DFT results

Compound & Space group & System & Functional & Remark & Result & observed \\
\hline
FeRh4 & R-3m, no. 166 & - & PET-OMat-S (machine-learned potential) & - & shear modulus (Hill average) 119.8 GPa; Young's modulus (Hill average) 292.3 GPa; elastic constant C11 356.6 GPa; elastic constant C12 84.59 GPa; elastic constant C13 75.28 GPa; elastic constant C33 382.8 GPa & - \\
Sc3InN4 & Imm2, no. 44 & - & GGA-PBEsol & - & volume 14 Å³ per atom & - \\
VNbCu2O6 & R3, no. 146 & -3% uniaxial deformation along [0001] & r2SCAN meta-GGA & - & lattice constant a 5.124 Å; lattice constant c 13.73 Å; density 5.856 g/cm³; mean distance to the nearest neighbour 1.890 Å; shortest distance from Cu to its first shell of neighbours 2.032 Å; longest distance from Cu to its first shell of neighbours 2.271 Å & - \\
Hg6S2SeTe3 & P3m1, no. 156 & - & r2SCAN meta-GGA & doubtful & energy of formation -0.2 eV per atom & - \\
AgCaSb & Pnma, no. 62 & (001) plane strained biaxially by +1.5% & ωB97X & - & calculated band gap 4.3 eV & - \\
CuAu-type PtNi & - & - & GGA-PBEsol & - & density of states within about 0.2 eV of the Fermi level 1.583 states/eV per atom; mean Fermi velocity 3.063 10⁵ m/s; spin polarisation near the Fermi level -37.31 %; largest spin moment on one atom 0.633 μB & Ni0.5Pt0.5 (alloy, Fm-3m): ordered moment 0.28 μB (for Ni, magnetic diffuse neutron scattering) \\
CGa4I6O & R3m & at 1 GPa & HSE06+D3 & - & calculated smallest direct gap 2.284 eV & - \\
CoNiMn2 & P-6m2 & - & TM & - & density of states within about 0.2 eV of the Fermi level 1.443 states/eV per atom & - \\
Ti3Te4 & C2/m & at 3 GPa & GAM & - & density of states within about 0.2 eV of the Fermi level 0.795 states/eV per atom & - \\
TaHfSe4 & P-3m1, no. 164 & - & rev-vdW-DF2 & - & volume 23 Å³ per atom & - \\
PtCoMnMg & P-43m, no. 215 & - & HSE06 hybrid DFT & doubtful: it includes the strain energy of another functional's geometry & energy of formation -0.4 eV per atom & - \\
BaAl2O4 & P6322 & +2.4% biaxial strain in the (0001) plane & MACE-MPA-0 (machine-learned potential) & - & volume 16 Å³ per atom & unstrained BaAl2O4 (P6322): volume 14.82 Å³/atom (diffraction) \\